Highest zone-center phonon (calculated without LO-TO splitting), by material and method

K2PtBr4 (P4/mmm)
- calculated, PET-OMAD-S (machine-learned potential): 233.9 cm⁻¹
- calculated, DFT (PBEsol): 234.7 cm⁻¹
- calculated, r2SCAN meta-GGA: 226.3 cm⁻¹
- calculated, PET-OMat-S (machine-learned potential): 221 cm⁻¹
- calculated, DFT (PBE): 220.4 cm⁻¹
- calculated, r2SCAN+rVV10: 228 cm⁻¹
- measured: 232 cm⁻¹ (vibrational spectroscopy)

scheelite-type NaIO4
- calculated, MACE-MPA-0 (machine-learned potential): 791.8 cm⁻¹
- calculated, PBEsol+D3: 745.9 cm⁻¹
- calculated, r2SCAN meta-GGA: 848 cm⁻¹
- calculated, PET-OMAD-S (machine-learned potential): 790.5 cm⁻¹
- calculated, DFT (PBE): 797.7 cm⁻¹
- calculated, DFT (PBEsol): 811.7 cm⁻¹
- measured: 847.3 cm⁻¹ (powder, 293 K, Raman)

AgBiP2Se6 (R-3)
- calculated, r2SCAN+rVV10: 454 cm⁻¹
- measured: 461 cm⁻¹ (300 K, micro-Raman)

double perovskite Ba2CdWO6 (Fm-3m)
- calculated, HSE06 hybrid DFT: 860.8 cm⁻¹
- calculated, r2SCAN meta-GGA: 842 cm⁻¹
- calculated, BEEF-vdW: 800.6 cm⁻¹
- calculated, LDA+U: 865.3 cm⁻¹
- calculated, HSEsol: 881.8 cm⁻¹
- calculated, PET-OMat-S (machine-learned potential): 804.1 cm⁻¹
- calculated, DFT (PBEsol): 839.3 cm⁻¹
- calculated, PBEsol+D3(BJ): 854.1 cm⁻¹
- measured: 845 cm⁻¹ (powder, Raman)